According to PET-MAD, harmonic, on a structure that the potential relaxed and DFT didn't, rutile MgF2 in P42/mnm (remark: without LO-TO splitting) has an ω_max(Γ) of 525 cm-1. In the lab, it shows a highest zone-centre phonon of 511.2 cm⁻¹ (rutile, single crystal, 300 K, Raman spectroscopy). At the BLYP level, chalcopyrite copper gallium disulfide (remark: without LO-TO splitting) shows an ω_max(Γ) of 315 cm-1. In experiments on it, the highest zone-centre phonon is 372 cm⁻¹ (chalcopyrite, Raman spectroscopy). At the PET-MAD, harmonic, on a structure that the potential relaxed and DFT didn't level, geikielite (MgTiO3) in R-3 (remark: without LO-TO splitting) shows an ω_max(Γ) of 694 cm-1. Experimentally, MgTiO3 (R-3) has a highest zone-centre phonon of 714 cm⁻¹ (powder, 293 K, Raman spectroscopy). According to LDA, T′-Nd2CuO4 in I4/mmm (remark: without LO-TO splitting) has an ω_max(Γ) of 530 cm-1. When it is measured, the highest zone-centre phonon is 510 cm⁻¹ (single crystal, 300 K, infrared reflectance). According to LDA, pyrochlore Y2Ti2O7 in Fd-3m (remark: without LO-TO splitting) has an ω_max(Γ) of 792 cm-1. According to optB88-vdW, rock-salt calcium selenide in Fm-3m, no. 225 (remark: without LO-TO splitting) has an ω_max(Γ) of 180 cm-1. Experiment gives it a highest zone-centre phonon of 168 cm⁻¹ (single crystal, infrared reflection). According to MS2, wurtzite beryllia in P63mc, no. 186 (remark: without LO-TO splitting) has an ω_max(Γ) of 888 cm-1. Experimentally, it has a highest zone-centre phonon of 1097 cm⁻¹ (bromellite, Raman). According to LDA, monoclinic gallium(II) telluride (remark: without LO-TO splitting) has an ω_max(Γ) of 283 cm-1. In experiments on it, the highest zone-centre phonon is 284 cm⁻¹ (Raman scattering).